{"compound": "W2SSe2Te", "space_group": "No. 156", "system": "under biaxial strain of +0.8% in the (0001) plane", "method": "HSE06+D3", "a [Å]": 3.312, "lattice parameter c [Å]": 13.22, "mass per unit volume [g/cm3]": 9.058, "⟨d_NN⟩ [Å]": 2.516, "shortest W–neighbor distance in the first coordination shell [Å]": 2.424, "largest W–ligand distance in the first coordination shell [Å]": 2.684}
{"compound": "C2H18CdN2O12S2", "space_group": "P-1", "system": "at 1.5 GPa", "method": "rVV10", "a [Å]": 6.890, "unit-cell parameter b [Å]": 7.126, "lattice parameter c [Å]": 7.338, "mass per unit volume [g/cm3]": 2.261, "⟨d_NN⟩ [Å]": 1.193, "shortest Cd–neighbor distance in the first coordination shell [Å]": 2.281, "experiment": "C2H18CdN2O12S2 (P-1): a = 6.911, b = 7.306, c = 7.363 Å (single crystal, 293 K, single-crystal X-ray diffraction, on the paper's own axes)"}
{"compound": "Mn4P3", "space_group": "No. 12", "system": "at a pressure of 12 GPa", "method": "DFT (r2SCAN)", "a [Å]": 12.61, "unit-cell parameter b [Å]": 3.100, "lattice parameter c [Å]": 8.443, "mass per unit volume [g/cm3]": 6.386, "⟨d_NN⟩ [Å]": 2.233, "shortest Mn–neighbor distance in the first coordination shell [Å]": 2.167}
{"compound": "Pt4PdNi5", "space_group": "P4/mmm", "method": "DFT-PBEsol", "a [Å]": 2.679, "lattice parameter c [Å]": 17.81, "mass per unit volume [g/cm3]": 15.33, "⟨d_NN⟩ [Å]": 2.598}